Simulation summary

[HSE06] lanthanum scandium oxide (Imma): calculated band gap = 5.57 eV [experiment: LaScO3 (Pnma): band gap = 6.0 eV (onset of optical conductivity)]
[HSE06] silicon ditelluride (I4̄2d): calculated band gap = 1.80 eV